Calculated properties

Formula & Space group & System & Functional & Remark & Result & expt. \\
\hline
CeTe3 & - & sheet & r²SCAN+rVV10 & - & workfunction 4.9 eV & - \\
Ag2PbPBr & No. 65 & - & r2SCAN meta-GGA & - & cell volume per atom 25 Å³ per atom & - \\
niobium & - & - & DFT (PBE) & - & DOS near EF (about ±0.2 eV) 1.469 states/eV per atom; mean Fermi velocity ⟨vF⟩ 5.766 10⁵ m/s & - \\
VWN2Se2 & P4/mmm & +1.5% biaxial strain in the (001) plane & PBE+D3(BJ) & - & net magnetic moment μ 0.2 μB per atom & - \\
Mg2AsI & R3m & +1.5% biaxial strain in the (0001) plane & PET-OMAD-S (machine-learned potential) & - & lowest zone-centre optic mode frequency (negative when imaginary) 40.09 1/cm & - \\
hafnium pentatelluride & - & nanosheet, +1.5% in-plane biaxial strain & r2SCAN meta-GGA & - & elastic strain energy 4.485 meV per atom; mean in-plane 2D stress (positive = tensile) 1.028 N/m & - \\
Rb3Ge3Br2ClI6 & Cm & - & HSE06@PBE & - & theoretical Eg 1.0 eV & - \\
Hf2Ti3NbN6 & C2/m & +2% biaxial strain in the (001) plane, other dimensions held & r2SCAN meta-GGA & - & average nearest-neighbor distance 2.174 Å; shortest Hf–X distance (X in the first shell) 2.153 Å; longest Hf bond length in the first coordination shell 2.250 Å & - \\
Cd4GeSiO8 & P3m1 & - & SevenNet-l3i5 (machine-learned potential) & without LO-TO splitting & highest optical phonon frequency at Γ 864 1/cm & - \\
WMo3N2 & No. 8 & (001)-plane biaxial strain: -1.5% & r2SCAN meta-GGA & - & theoretical Eg 0.0 eV & - \\
MgZnSe2 & Cm & - & PET-OMat-S (machine-learned potential) & - & cell volume per atom 25 Å³ per atom & - \\
Sn8STe7 & No. 47 & (100)-plane biaxial strain: -1% & DFT (PBEsol) & - & cell volume per atom 30 Å³ per atom & - \\
HfSiC2 & P3m1 & - & DFT (PBEsol) & - & hole eff. mass (directional harmonic avg.) 1.333 m0 & - \\
LiSbS2 & No. 123 & - & PET-MAD-S 1.6+D3(BJ) (machine-learned potential) & - & heat of formation -0.8 eV/atom & - \\
MgZnO2 & No. 156 & -3% axial strain in the [11-20] direction & DFT-LDA & - & theoretical minimum direct energy gap 1.668 eV & MgZnO2 (alloy, P63mc): band gap 4.5 eV (film) \\
Al2PAs & No. 115 & - & MACE-MPA-0+D3(BJ) (machine-learned potential) & - & cell volume per atom 21 Å³ per atom & - \\
cesium cadmium bromide & No. 194 & - & DFT (PBEsol) & - & cell volume per atom 34 Å³ per atom & CsCdBr3 (P63mc): volume 34.87 Å³/atom (293 K, diffraction) \\
ilmenite-type zinc metatitanate & No. 148 & - & DFT (PBEsol) & - & cell volume per atom 10 Å³ per atom & - \\
PtPdSi2 & No. 11 & +2.4% axial strain in the [001] direction & DFT (PBE) & - & DOS near EF (about ±0.2 eV) 0.279 states/eV per atom & - \\
LaTaO4 & P-4m2 & - & GW (G₀W₀@PBE) & - & theoretical Eg 3.2 eV & - \\
cubic cesium silver antimony bromide & - & - & AM05 & - & theoretical minimum direct energy gap 1.867 eV & - \\
GeSi5N8 & No. 6 & (010)-plane biaxial strain: +1.6% & GFN1-xTB (tight binding) & - & hole eff. mass (directional harmonic avg.) 1.940 m0; elastic strain energy 6.980 meV per atom; mean in-plane stress (negative in compression) 5.926 GPa & - \\
AlBN2 & P3m1 & - & DFT-LDA & - & K0 266 GPa & - \\
InAlP2 & No. 115 & - & RPBE & - & cell volume per atom 24 Å³ per atom & - \\